{"formula": "Hf6CCl12", "sg": "No. 148", "xc": "HSE", "theoretical minimum vertical gap between the valence and conduction bands [eV]": 1.15}
{"formula": "Ac2ZnGeO6", "sg": "No. 225", "xc": "HSE", "theoretical minimum vertical gap between the valence and conduction bands [eV]": 4.64}
{"formula": "NaMgCl3", "sg": "R-3", "xc": "HSE", "theoretical minimum vertical gap between the valence and conduction bands [eV]": 6.87}
{"formula": "Pr2O2Te", "sg": "No. 139", "xc": "HSE", "remark": "4f levels left out", "theoretical minimum vertical gap between the valence and conduction bands [eV]": 2.99}
{"formula": "Zn3PI3", "sg": "No. 6", "xc": "HSE", "theoretical minimum vertical gap between the valence and conduction bands [eV]": 3.07}
{"formula": "SrNb2O3(PO4)2", "sg": "No. 5", "case": "NM calculation", "xc": "r²SCAN", "theoretical minimum vertical gap between the valence and conduction bands [eV]": 2.87}
{"formula": "KCa(N3)3", "sg": "No. 166", "xc": "HSE", "theoretical minimum vertical gap between the valence and conduction bands [eV]": 4.99, "calculated density [g cm⁻³]": 1.85, "energy above the convex hull of competing phases [meV/atom]": 140}
{"formula": "Sr3Sn4Se7", "sg": "No. 5", "xc": "HSE", "theoretical minimum vertical gap between the valence and conduction bands [eV]": 1.16}
{"formula": "KHgSbS3", "sg": "No. 15", "xc": "HSE", "theoretical minimum vertical gap between the valence and conduction bands [eV]": 2.80}
{"formula": "cubic YOF", "sg": "No. 216", "xc": "r²SCAN+D4", "theoretical minimum vertical gap between the valence and conduction bands [eV]": 6.38, "lab value": "YOF (R-3m): band gap = 7.2 eV (powder)"}
{"formula": "RbLiO", "sg": "No. 129", "xc": "HSE06+D3", "theoretical minimum vertical gap between the valence and conduction bands [eV]": 4.51, "calculated density [g cm⁻³]": 4.35, "energy above the convex hull of competing phases [meV/atom]": 8}
{"formula": "AlH3", "sg": "Fd-3m", "xc": "HSE", "theoretical minimum vertical gap between the valence and conduction bands [eV]": 4.56, "lab value": "AlH3 (R-3c): optical gap = 3.72 eV (powder, UV-vis diffuse reflectance absorption edge)"}